Computed values

Hf2ZrNi2 (C2/m)
functional: r2SCAN
bulk modulus: 134 GPa

ScNbN (P4/nmm)
functional: r2SCAN
bulk modulus: 183 GPa

Pd<sub>29</sub>Se<sub>4</sub> (P-42m)
functional: r2SCAN
bulk modulus: 97 GPa

Sc<sub>6</sub>PtCu<sub>26</sub>Al<sub>3</sub> (P-4m2)
functional: r2SCAN
bulk modulus: 139 GPa

ZrO<sub>2</sub> (P4<sub>2</sub>/nmc)
functional: r2SCAN
bulk modulus: 188 GPa
experimental value: ZrO2 (P21/c): bulk modulus = 187 GPa (single crystal, average of single-crystal elastic constants from Brillouin scattering)

Ca<sub>5</sub>V<sub>3</sub>O<sub>13</sub> (P1)
functional: r²SCAN+rVV10
bulk modulus: 79 GPa

ScWC (Imma)
functional: PBEsol
bulk modulus: 162 GPa

BaNi<sub>2</sub>B<sub>2</sub> (Cmcm)
functional: PBEsol
bulk modulus: 89 GPa